Simulation summary

Ca2AuAl7 (P4mm) was studied in LDA (VWN), where its D(E) averaged from about 0.2 eV below to about 0.2 eV above EF equals 0.241 states/eV per atom.

sodium cadmium orthophosphate (No. 82) ((100) plane strained biaxially by -3%) was studied in r2SCAN meta-GGA, where its cell parameter along the c axis equals 7.396 Å, its ρ equals 3.662 g/cc, its ⟨dNN⟩ equals 1.731 Å, its distance from sodium to the closest atom in its first coordination shell equals 2.242 Å, its longest Na–X distance (X = first-shell neighbor) equals 2.270 Å and its ε⊥ (normal to the (100) plane) equals 2.968 %.

Within r2SCAN+SOC, RbHg4P2Bi (No. 166) is found to have a D(E) averaged from about 0.2 eV below to about 0.2 eV above EF of 0.207 states/eV per atom.

Within r2SCAN meta-GGA, BaLaZn3In (P3m1) is found to have an average volume per atom of 27 Å³ per atom.

ThOsH6 (No. 166) ((10-10) plane strained biaxially by +2%) was studied in r2SCAN meta-GGA (remark: without LO-TO splitting), where its highest-frequency Γ mode without LO–TO splitting equals 2105 cm-1.

Within DFT (PBEsol), SrMg5Pd2 (No. 71) is found to have an E_f of -0.4 eV atom⁻¹.

Within HSE06 hybrid DFT, EuC2 (I4/mmm) is found to have a maximum atom-resolved spin moment of 6.867 μ_B.

HfNiSi (No. 129) was studied in N12, where its E_f equals -1.0 eV atom⁻¹.

Nb5Al3 (No. 65) (cell parameters taken from Nb5In3) was studied in DFT (PBEsol), where its computed E_gap equals 0.0 eV.

Cu3AsSe3S (No. 160) was studied in HSE06 hybrid DFT, where its D(E) averaged from about 0.2 eV below to about 0.2 eV above EF equals 0.136 states/eV per atom.

Within HSE06 hybrid DFT, Ge6SiO8 (No. 216) is found to have a computed E_gap of 3.4 eV.

SrZrSi2O7 (No. 5) (+2% biaxial strain parallel to (001), zero out-of-plane strain) was studied in HSEsol, where its computed minimum direct energy gap equals 6.201 eV.

Sn4CGe3 (No. 156) was studied in HSE06 hybrid DFT, where its D(E) averaged from about 0.2 eV below to about 0.2 eV above EF equals 0.095 states/eV per atom.

Within DFT (PBEsol), BaCaAu4Si4 (No. 65) is found to have a D(E) averaged from about 0.2 eV below to about 0.2 eV above EF of 0.358 states/eV per atom.

sodium hexafluorostannate(IV) (No. 162) was studied in r2SCAN+D3(BJ)-ATM (remark: without LO-TO splitting), where its highest-frequency Γ mode without LO–TO splitting equals 576 cm-1.

PtGaAgZn (No. 99) was studied in WC, where its computed E_gap equals 0.0 eV.

Within DFT-LDA, Rh4As4Se3S (Cm) (remark: doubtful: it includes the strain energy of another functional's geometry) is found to have a RhAsS–RhAsSe mixing energy (Pmn21 endmembers as reference) of 7.620 meV/atom.

CsRbLi4Br6 (C2/m) was studied in r2SCAN meta-GGA, where its computed E_gap equals 5.0 eV.

Within HSE06 hybrid DFT, V2MoO8 (No. 35) (+1% axial strain in the [001] direction) (remark: doubtful: it relaxed to a cell whose proportions differ from the given one's by over 8%) is found to have an average volume per atom of 14 Å³ per atom. Experimentally, unstrained V2MoO8 (Cmm2) has a volume of 13.18 Å³/atom (diffraction).

Ti3Cu (I4/mmm) was studied in HSE06 hybrid DFT (remark: doubtful: it includes the strain energy of another functional's geometry), where its E_f equals 0.1 eV atom⁻¹.

CuGaSn (No. 129) was studied in r2SCAN meta-GGA, where its resistivity ρ at 300 K equals 10 μΩ·cm.

Within r2SCAN meta-GGA, disilicon carbide (No. 119) is found to have a D(E) averaged from about 0.2 eV below to about 0.2 eV above EF of 0.112 states/eV per atom.

Within HSE06 hybrid DFT, Zr2Al (No. 140) (+4.5% axial strain in the [100] direction) is found to have an average volume per atom of 21 Å³ per atom.

MgCd2Se3 (Cmc21) (-1% biaxial strain in the (001) plane) was studied in HSE06 hybrid DFT, where its longest Cd–X distance (X = first-shell neighbor) equals 2.660 Å and its ε⊥ (normal to the (001) plane) equals 0.860 %.